Calculated properties

At the TASK level, AuH2K (space group R-3m, no. 166) shows a computed band gap Eg of 5.26 eV. At the mBEEF level, Ni4LiCu (space group P2/m) shows a net spin moment of 0.44 μ_B/atom. At the rSCAN level, half-Heusler HfPbPt (space group F-43m, no. 216) shows an E_f of -0.79 eV/atom. At the HSE06+D3 level, TeSe2 (space group C2) (+1.6% uniaxial strain along [010]) shows a computed direct band gap of 1.821 eV. According to hybrid DFT (HSE06), Hf2GaN (space group R3m) (at 5 GPa) has an average DOS within approximately ±0.2 eV of the Fermi level of 0.287 states/eV per atom and a mean magnitude of the group velocity on the Fermi surface of 6.054 10⁵ m/s. At the MS1 level, BeCd3N2O (space group P4/mmm, no. 123) shows an average DOS within approximately ±0.2 eV of the Fermi level of 0.089 states/eV per atom. Experiment gives Sb2Se2Te (R3m) at ambient pressure a volume of 28.79 Å³/atom (diffraction). According to r²SCAN+D3(BJ), Sb2Se2Te (space group R-3m) (at 6 GPa) has a mean atomic volume of 25.7 A^3/atom. According to WC, Mo3N2 (space group R-3c, no. 167) has a computed band gap Eg of 0.00 eV. At the DFT (r2SCAN) level, MgPb2Se6Sn3 (space group C2/m, no. 12) shows a mean bond length between the Mg site and its 6 nearest neighbours of 2.842 Å. According to rVV10, MoTeS4 (space group P2/m) (+1% biaxial strain in the (100) plane) (remark: doubtful: it relaxed to a cell whose proportions differ from the given one's by over 8%) has a net spin moment of 0.11 μ_B/atom. According to vdW-DF2, Ge3La2S6 (space group R3m) (remark: doubtful: it includes the strain energy of another functional's geometry) has an E_f of -1.13 eV/atom. At the vdW-DF3-opt2 level, Cu2ZnGeTe4 (space group I-4) shows a mean atomic volume of 27.4 A^3/atom.